Simulation summary

A (110)-oriented surface of B2 MnNi was studied in r2SCAN meta-GGA (remark: on (110), nearest to Mn and Ni), where its DFT-r2SCAN reaction barrier for H₂O dissociation from the adsorbed molecular precursor equals 0.53 eV, its dissociative adsorption barrier of gas-phase H₂O (r2SCAN) equals 0.02 eV, its dissociative chemisorption energy of H₂O with fragments on neighbouring sites at the r²SCAN level equals -1.49 eV and its E_TS for H₂O dissociation in r2SCAN equals 0.023 eV.
Hf₇W(P₂O₇)₈ (space group P1, no. 1) was studied in r2SCAN meta-GGA, where its ΔH_f equals -2.80 eV/atom.
Within r2SCAN meta-GGA, tetragonal Sr₈Fe₈O₂₃ is found to have a crystallographic density D_x of 5.54 g/cm3, a formation energy with respect to competing phases of 2 meV/atom, a cohesive energy of 5.31 eV/atom and a density of states at the Fermi level of 0.08 per eV per atom.
BaSr₂₃Sn₄O₃₂ (space group Cmmm, no. 65) was studied in r2SCANh, where its crystallographic density D_x equals 5.00 g/cm3 and its formation energy with respect to competing phases equals 41 meV/atom.
Within r2SCAN+U+rVV10, a (101)-oriented surface of double perovskite Sr₂CuTeO₆ (remark: may be polar) is found to have a γ_surf of 1.56 J/m2.
Ba₂PdSi (space group R3m, no. 160) was studied in r2SCAN+rVV10, where its K_0 equals 18 GPa.
WZn₇Ge₈As₁₂P₄ (space group P1, no. 1) was studied in r2SCAN meta-GGA, where its shear modulus equals 43 GPa and its Young's modulus of elasticity equals 108 GPa.
Tl₂Te₃ (space group Cc, no. 9) was studied in HSE06 hybrid DFT, where its theoretical E_g equals 0.73 eV. Experimentally, Tl2Te3 (C2/c) has a band gap of 0.68 eV.